DFT results

## BiNa₂Cs (space group Fm3̄m)
LDA results
volume per atom: 31.6 A^3/atom

## Au₂Pd₃Sr (space group P6/mmm)
r²SCAN results
volume per atom: 19.7 A^3/atom

## MgIn2N (space group P63/mmc)
r²SCAN results
volume per atom: 18.3 A^3/atom

## potassium uranate (space group Cmmm)
PBEsol results
volume per atom: 21.0 A^3/atom
expt.: K2UO4 (I4/mmm): volume = 17.62 Å³/atom (diffraction)

## Mo₃HfC₂N₂ (space group R3̄m)
r²SCAN results
volume per atom: 10.7 A^3/atom

## Al₄CuCo₂Ru (space group R3̄m)
r2SCAN-L results
volume per atom: 12.3 A^3/atom

## Ga₂In (space group I4/mmm), +3% [100] uniaxial strain
HSE06 results
remark: doubtful: differences from other cells or methods may come from unequal k-meshes, smearings or other settings
volume per atom: 21.1 A^3/atom

## Be2CuScTe4 (space group C2)
HSE06 results
volume per atom: 26.4 A^3/atom

## ScTaPt4Ga2 (space group P-6m2), at 3 GPa
HSE06 results
volume per atom: 16.4 A^3/atom

## V₂HfC₂ (space group R3̄m), -3% [112̄0] uniaxial strain
PET-OMAD-S (machine-learned potential) results
volume per atom: 11.1 A^3/atom

## SnHgCu₂S₂Te₂ (space group Fmm2)
MACE-MPA-0 (machine-learned potential) results
volume per atom: 26.4 A^3/atom

## Pb₆H₁₈F₂N₂Pd (space group C2/m)
r2SCAN+rVV10 results
volume per atom: 15.2 A^3/atom

## TiPt3S3Te4Se (space group Cm)
rev-vdW-DF2 results
volume per atom: 22.8 A^3/atom

## Ti₄SrBa₃O₁₀ (space group I4/mmm)
PBEsol results
volume per atom: 13.8 A^3/atom

## MoNbTi₂S₈ (space group Pmm2), +1% [100] uniaxial strain
r2SCAN+rVV10 results
volume per atom: 19.2 A^3/atom

## Ta₇SrO₉ (space group P4/mmm)
OFR2 results
volume per atom: 12.5 A^3/atom

## ordered Cd₀.₂Zn₀.₈Se (space group I4/mmm)
PBEsol results
volume per atom: 19.3 A^3/atom

## ScBr2I (space group C2/m), +1.2% biaxial strain in the (001) plane
r2SCAN+D3(BJ) results
volume per atom: 33.9 A^3/atom

## Cs3CrO8 (space group I-42m)
PBEsol results
volume per atom: 17.7 A^3/atom

## VMnSe₃ (space group P2₁/m)
rVV10 results
volume per atom: 20.2 A^3/atom

## GaFeV (space group I4mm)
HSE06 results
volume per atom: 12.1 A^3/atom

## TiSnTaS6 (space group R3), +1.6% biaxial strain in the (0001) plane
r2SCAN+D3(BJ) results
volume per atom: 21.7 A^3/atom

## Pd₂NiLa₃Mg₃ (space group P6̄2m)
r²SCAN results
volume per atom: 23.5 A^3/atom

## Mo₃W₂Nb₄ (space group P3̄m1)
PBEsol results
volume per atom: 16.3 A^3/atom